Computed values

When CsCl-type ThBi is calculated with DFT-r2SCAN, the width of the spectral range with hyperbolic behavior is 0.00 eV, the chroma C* is 5, the L* colour parameter is 78, the a* (+ red, − green) is -2, the b* is -5 and the lowest of the three principal plasma energies is 3.28 eV. When PbBiO2I (space group Cmcm) is calculated with DFT-r2SCAN, the calculated Eg is 2.41 eV. In the lab, PbBiO2I (alloy, I4/mmm) shows a band gap of 2.34 eV (optical absorption). We ran DFT-r2SCAN on full-Heusler Ni2MnAl and found that its atomic volume is 12.0 Å³ per atom. We ran r2SCAN+rVV10 on Na2AuSb (sodium gold antimonide) (space group Cmcm) and found that its ε(0) is 20.8. When Rb2GeOS2 (space group C2/m) is calculated with r2SCAN+rVV10, the ρ is 3.29 g cm⁻³, the E_compound − E_competing phases is 11 meV per atom and the E_coh is 3.87 eV per atom. When NiBi2 intermetallic (space group Fm-3m) is calculated with DFT-r2SCAN, the resistivity ρ at 300 K is 12.3 μΩ cm. When LuAuO2 (lutetium gold oxide) (space group R-3m) (element: Au) is calculated with PBEsol, harmonic, the softest optical mode frequency at q = 0 in GGA-PBEsol (negative if unstable) is 80 1/cm, the ω_max(Γ) (PBEsol, no NAC) is 661 1/cm, the PBEsol frequency of the softest cell-doubling mode (negative values denote imaginary modes) is -18 1/cm, the most negative phonon frequency (PBEsol, 0 if no imaginary modes) is -18 1/cm and the maximum lattice vibrational frequency at the PBEsol level is 688 1/cm. When RaC4O4 (space group I41/a) is calculated with DFT-r2SCAN, the optical dielectric constant is 3.16, the wavenumber of the lowest optical phonon at the Γ point is 66 1/cm and the highest zone-centre vibrational frequency including the LO shift is 1814 1/cm. We ran DFT-r2SCAN on cubic Laves phase HfFe2 and found that its atomic volume is 14.5 Å³ per atom. When CsRb2AlF6 (cesium rubidium aluminum fluoride) (space group F-43m) is calculated with DFT-r2SCAN, the atomic volume is 17.9 Å³ per atom. When SnSb2Te3 (space group P-3m1) is calculated with DFT-r2SCAN, the atomic volume is 31.2 Å³ per atom. We ran DFT-r2SCAN on Ti2GaC MAX phase (space group P6_3/mmc) and found that its magnetic moment per atom is 0.00 μ_B/atom. We ran r2SCAN+rVV10 on ZrIBr (space group P-6m2) and found that its formation energy is -1.24 eV per atom. We ran r2SCAN, of the electrons alone, at long wavelengths on Na4SiO4 (space group P-1) and found that its refractive index is 1.546 and its birefringence is 0.008. Experiment gives it a refractive index of 1.53 (at 589 nm). We ran DD-r2SCANH with spin-orbit coupling on double perovskite Ba2ScNbO6 and found that its DD-r2SCANH minimum direct gap minus fundamental gap is 0.00 eV. When Tl4(I2)(IO3)2I2 (space group C2/m) is calculated with r2SCAN+rVV10, the formation energy is -0.53 eV per atom. We ran DFT-HSE06 on Bi2O3 (space group P-421c) and found that its calculated Eg is 2.54 eV. When it is measured, the optical gap is 2.27 eV (from a Tauc plot for an indirect gap, at an unstated temperature, by diffuse reflectance, on a powder). We ran r2SCAN+rVV10 on NaLiY2F8 (space group Cmcm) and found that its formation energy is -4.05 eV per atom. We ran DFT-PBEsol on CaPtCd intermetallic (space group P-62m) and found that its resistivity ρ at 300 K is 10.6 μΩ cm. When SrFeAsH (space group P4/nmm) is calculated with DFT-r2SCAN, the formation energy is -0.71 eV per atom. When AcZrO2N (space group Pnma) is calculated with r2SCAN+rVV10, the incompressibility is 182 GPa. When CaLu2C6 (calcium lutetium carbide) (space group C2/m) is calculated with DFT-r2SCAN, the atomic volume is 13.4 Å³ per atom. We ran self-consistent phonons (a learned potential corrected by PBEsol, on DFT's structure as the potential relaxed it when warm) on TiPd3 intermetallic (space group I4/mmm) (temperature: 300) and found that its SCPH static-limit frequency of the lowest superlattice phonon at 300 K with a potential corrected to the PBEsol level is 34 1/cm, its static-limit frequency of the softest cell-doubling zone-boundary mode at 300 K from SCPH with a PBEsol-corrected interatomic potential is 59 1/cm, its static frequency of the lowest zone-center optical phonon at 300 K (SCPH, PBEsol-corrected potential) is 106 1/cm, its σ^A (300 K, with ZPM, SCPH, PBEsol-corrected MLIP) is 0.19, its average atomic volume at 300 K calculated within SCPH on a PBEsol-corrected potential is 14.63 Å³ per atom and its vibrational Helmholtz free energy F_vib at T = 300 K from SCPH calculations with a PBEsol-corrected interatomic potential is -21.3 meV per atom. In the lab, TiPd3 (Pm-3m) shows a volume of 13.94 Å³/atom (diffraction). When NaAl(CN2)2 (space group C2/m) is calculated with r2SCAN+rVV10, the magnetic moment per atom is 0.00 μ_B/atom.